{"compound": "cubic Ba1 Ca1 Fe1 O6 Sr1", "space_group": "F-43m", "method": "DFT (LDA)", "remark": "doubtful: it includes the strain energy of another functional's geometry", "formation enthalpy [eV per atom]": -2.45}
{"compound": "monoclinic ordered SnZnSe₁.₅Te₀.₅", "space_group": "C2", "method": "DFT (PBEsol)", "remark": "without LO-TO splitting", "maximum zone-center phonon frequency (no LO-TO splitting) [cm^-1]": 205}
{"compound": "monoclinic ordered Y₂Hf₀.₅Zr₀.₅N₃", "space_group": "C2/m", "method": "WC", "electronic DOS in a window of about ±0.4 eV centered on the Fermi energy [states/eV per atom]": 0.193}
{"compound": "rhombohedral Ag1 Cu2 Sn4", "space_group": "R-3m", "method": "rVV10", "remark": "doubtful: it includes the strain energy of another functional's geometry", "formation enthalpy [eV per atom]": 0.04}
{"compound": "monoclinic Mg1 O6 Sr5", "space_group": "C2/m", "method": "DFT (r2SCAN)", "remark": "doubtful", "electron band mass [m_e]": 0.55}
{"compound": "tetragonal Ir1 Ru3 Sc6 Tl2", "space_group": "I4mm", "method": "DFT (r2SCAN)", "formation enthalpy [eV per atom]": -0.68}
{"compound": "trigonal O9 Pb1 Sr3 Ti2", "space_group": "P-3m1", "method": "hybrid DFT (HSE06)", "electron band mass [m_e]": 0.52}
{"compound": "CsCl-type FeSi", "system": "at 12 GPa", "measured": "FeSi (cubic B20, P213) at ambient pressure: band gap = 0.07 eV (single crystal, infrared reflectivity)", "method": "hybrid DFT (HSE06)", "theoretical band gap [eV]": 0.00}
{"compound": "cubic F6 Hf1 Sr1", "space_group": "Fm-3m", "method": "DFT (r2SCAN)", "remark": "doubtful", "directional harmonic mean hole mass ⟨1/m_h*⟩⁻¹ [m_e]": 6.219}
{"compound": "monoclinic ordered AuScSe₀.₅S₁.₅", "space_group": "Cm", "method": "DFT (PBEsol)", "theoretical band gap [eV]": 1.16}
{"compound": "tetragonal In4 Sb1 Sn1", "space_group": "P4mm", "method": "MACE-MPA-0 (machine-learned potential)", "remark": "without LO-TO splitting", "maximum zone-center phonon frequency (no LO-TO splitting) [cm^-1]": 109}
{"compound": "orthorhombic Mo1 Pt5", "space_group": "Cmmm", "method": "PET-OMat-S (machine-learned potential)", "average volume per atom [Å3/atom]": 15.6}
{"compound": "In3Al2As3P2", "space_group": "R3m", "method": "DFT (PBEsol)", "remark": "without LO-TO splitting", "maximum zone-center phonon frequency (no LO-TO splitting) [cm^-1]": 417}
{"compound": "Ruddlesden-Popper Ba2SnO4", "space_group": "I4/mmm", "system": "+3% uniaxial strain along [100]", "method": "DFT (r2SCAN)", "theoretical minimum direct band gap [eV]": 3.672}
{"compound": "trigonal ordered Ba₀.₅Ca₀.₅ZnPb", "space_group": "P-3m1", "method": "AM05", "average volume per atom [Å3/atom]": 27.8}
{"compound": "Ti2PtAu", "space_group": "P4/mmm", "method": "MACE-MPA-0 (machine-learned potential)", "G_VRH [GPa]": 45.82, "Young's modulus (Voigt–Reuss–Hill average) [GPa]": 125.9, "C11 [GPa]": 197.6, "C12 [GPa]": 130.8, "C13 [GPa]": 152.2, "C33 [GPa]": 248.5}